DFT results

We ran PBEsol on Al₄Cu₅Ta [P4/mmm] and found that its bulk modulus is 147 GPa. When KO₄Rb₂Tc [I-4] is calculated with r²SCAN (remark: without LO-TO splitting), the highest zone-center phonon is 802 cm-1. When ReSSe₃W [Pmn2₁] is calculated with rev-vdW-DF2, the density of states within about 0.4 eV of the Fermi level is 0.374 states/eV per atom. We ran PBEsol on ordered Mg₀.₅Cd₀.₂₅Zn₀.₂₅Se₀.₂₅S₀.₇₅ [Cm] and found that its mean electronic relative permittivity is 5.306 and its long-wavelength refractive index (mean over directions) is 2.304. We ran r²SCAN on Cs₂NaSeTaTe₃ [Cm] and found that its volume is 41.1 Å³/atom. We ran r2SCAN0 on antiperovskite Ca₃OSn [Pm-3m] (+2.25% biaxial strain in (110), no Poisson relaxation) and found that its calculated smallest direct gap is 1.230 eV, its energy relative to the unstrained cell is 10.79 meV/atom and its mean in-plane stress, positive in tension is 3.279 GPa. We ran PBEsol on H2CdO2 [Cm] (+1% biaxial strain in the (001) plane) and found that its static dielectric constant is 8.8. When Al₂CdSe₂Te₂ [C2] is calculated with r2SCAN-L, the electron effective mass is 0.22 m_e. When CdO₃Sn [P2₁/m] (-1.5% axial strain in the [010] direction) is calculated with r²SCAN, the energy relative to the unstrained cell is 1.945 meV/atom and the uniaxial stress, positive in tension is -2.798 GPa. We ran HSE06 on Sb₂Se₅ [C2/c] and found that its calculated band gap is 0.00 eV. When B1 OZn (-0.5% axial strain in the [111] direction) is calculated with rigid-ion Morse (force field), the energy relative to the unstrained cell is 0.215 meV/atom and the uniaxial stress, positive in tension is -1.520 GPa. We ran PBEsol on Zr3WIn2C2 [P3m1] and found that its volume is 16.8 Å³/atom. We ran MGGAC on ordered In₀.₄Al₀.₆As₀.₂Sb₀.₈ [R3m] and found that its hole mass (harmonic mean over directions) is 0.228 m_e. We ran PBEsol on Pt2Ag [I4/mmm] and found that its volume is 15.5 Å³/atom. We ran SG4 on AuIrO2 [P63/mmc] and found that its volume is 13.0 Å³/atom. When Cr₃Rb₃S₄Se₂ [P1] is calculated with r²SCAN (remark: doubtful), the electron effective mass is 0.54 m_e. When Mn₂Sn [P4/nmm] is calculated with PBEsol (remark: doubtful), the volume is 15.2 Å³/atom. In the lab, Mn2Sn (P63/mmc) shows a volume of 15.48 Å³/atom (diffraction). We ran DD-PBE0 on Ba₂MnO₆Zr [Fm-3m] (remark: not the ground state) and found that its calculated band gap is 2.97 eV. When AlCNb₂ [Cm] is calculated with PET-MAD-S 1.6 (machine-learned potential), the volume is 14.5 Å³/atom. When AsBr₃Sr₃ [Pm-3m] is calculated with HSE06, the lowest optical phonon at the zone centre (negative if imaginary) is 34.91 cm⁻¹. When AuSiSr₂ [Amm2] is calculated with HSE06 (remark: doubtful: it includes the strain energy of another functional's geometry), the formation energy is -0.52 eV/atom. We ran MACE-MPA-0+D3(BJ) (machine-learned potential) on Sb4Se4I3Cl [Cm] and found that its volume is 30.9 Å³/atom. When c-AsB is calculated with AM05 (remark: without LO-TO splitting), the highest zone-center phonon is 694 cm-1. Experimentally, it has a highest zone-centre phonon of 698 cm⁻¹ (zinc blende, single crystal, 294 K, Raman spectroscopy). When Cu₃PbSn₂ [R32] is calculated with r²SCAN, the lowest optical phonon at the zone centre (negative if imaginary) is 61.08 cm⁻¹. When AgCl₄Ga [I-4] is calculated with vdW-DF (remark: doubtful: it relaxed to a cell whose proportions differ from the given one's by over 8%), the hole mass (harmonic mean over directions) is 2.540 m_e. We ran r2SCAN+SOC on Al₃GaLa [I4mm] and found that its formation energy is -0.47 eV/atom. We ran HSE06 on Au2Ga2S3Se [C2] and found that its volume is 22.1 Å³/atom. We ran LDA on AsO₂ [Im-3m] (remark: without LO-TO splitting) and found that its highest zone-center phonon is 566 cm-1. We ran LDA on ordered Hf₀.₅Zr₀.₅N [Pmma] and found that its density of states within about 0.2 eV of the Fermi level is 0.272 states/eV per atom. We ran HSE12 on Lu3AgO6 [P-1] and found that its volume is 12.8 Å³/atom. When ordered Mg₀.₂₅Zn₀.₇₅O [P-43m] is calculated with HLE17, the calculated band gap is 2.86 eV. As measured, Mg0.25Zn0.75O (alloy, P63mc) has a band gap of 3.83 eV (film, optical absorption). When ordered HfPtZn₀.₅Hg₀.₅ [C2/m] is calculated with r2SCAN+SOC, the density of states within about 0.2 eV of the Fermi level is 0.326 states/eV per atom.